barium bismuth tantalum oxide Ba4BiTaO8 (space group Cmmm, no. 65); BEEF-vdW; atomic volume 18 Å³ per atom
ordered In0.25Al0.75N (space group P3m1, no. 156); DSH; calculated Eg (direct) 3.052 eV
nickel zirconium fluoride NiZrF6 (space group R-3, no. 148); PBEsol; bulk modulus B0 8 GPa
FKO2Se (space group P21/m, no. 11), uniaxial strain ∥ [100]: -0.8%; MACE-MPA-0 (machine-learned potential); lowest optical-branch frequency at the BZ center (negative for an imaginary mode) 46.19 cm-1
FeSeS (space group Pmn21); vdW-DF-C09; atomic volume 15 Å³ per atom
calcium hafnium lead oxide Ca3Hf2PbO9 (space group P-3m1, no. 164); PBEsol0; calculated Eg (direct) 5.521 eV
MoNi3 intermetallic (space group Pm-3n, no. 223); r²SCAN-L; ΔEf 0.0 eV atom⁻¹
CdZnSn2Sb4 (space group I-4), at 4.5 GPa; r2SCAN; lowest optical-branch frequency at the BZ center (negative for an imaginary mode) 28.95 cm-1
LiZrRhSn intermetallic (space group F-43m, no. 216); HISS; atomic volume 16 Å³ per atom
yttrium lanthanum silicide YLaSi2 (space group Pmc21, no. 26), at the lattice parameters of CaLaSi2; r²SCAN+SOC; mean density of states in a window of roughly ±0.2 eV centred on EF 0.623 states/eV per atom
YNi2Ga intermetallic (space group R-3m, no. 166); SevenNet-l3i5 (machine-learned potential); atomic volume 17 Å³ per atom
ordered CsSr0.5Ca0.5Cl3 (space group Fm-3m, no. 225); PBEsol (remark: without LO-TO splitting); maximum zone-center phonon frequency (no LO-TO splitting) 270 cm-1
ordered CuIn0.5Al0.5S2 (space group I-42m, no. 121), at the lattice parameters of Cu2GaAlS4; r2SCAN; lowest optical-branch frequency at the BZ center (negative for an imaginary mode) 66.53 cm-1
SbTe5 (space group P2/m, no. 10), biaxially strained by +2% in the (001) plane; PBEsol (remark: without LO-TO splitting); maximum zone-center phonon frequency (no LO-TO splitting) 143 cm-1
sodium europium bismuth sulfide Na3EuBi2S6 (space group C2/m, no. 12); r2SCAN (remark: without LO-TO splitting); maximum zone-center phonon frequency (no LO-TO splitting) 249 cm-1
ordered In0.5Al0.5P (space group P-4m2, no. 115); PET-OMat-S+D3(BJ) (machine-learned potential); atomic volume 23 Å³ per atom
VZr2 (space group P6/mmm); SevenNet-0 (machine-learned potential); single-crystal elastic constant C44 7.61 GPa; Poisson's ratio (Hill) 0.403; longitudinal wave velocity of the polycrystalline aggregate 4.512 km/s; aggregate shear-wave velocity VS 1.821 km/s; Debye temperature (elastic) 226.9 K
CoPt2 intermetallic (space group Immm, no. 71); PBEsol (remark: without LO-TO splitting); maximum zone-center phonon frequency (no LO-TO splitting) 197 cm-1
BeCN2 (space group I-4m2, no. 119); PBEsol; calculated bandgap energy 3.5 eV
MoNbS3Se (space group P3m1, no. 156); rVV10; single-crystal elastic constant C33 59.75 GPa; single-crystal elastic constant C44 8.71 GPa; Poisson's ratio (Hill) 0.284
CaRh3Ga2 (space group P6/mmm); PBEsol+DMFT; calculated bandgap energy 0.0 eV
PtPd3 intermetallic (space group Pmm2, no. 25); r²SCAN+SOC; calculated bandgap energy 0.0 eV
F2HK (space group P63/mmc, no. 194); PBEsol; atomic volume 17 Å³ per atom; vs measured: F2HK (I4/mcm): volume = 13.68 Å³/atom (diffraction)
CuNb2S5O (space group P1), +4.5% uniaxial strain along [010]; r²SCAN+rVV10; mean density of states in a window of roughly ±0.2 eV centred on EF 0.297 states/eV per atom; E_strained − E_unstrained 6.522 meV per atom; uniaxial normal stress (compression negative) 2.203 GPa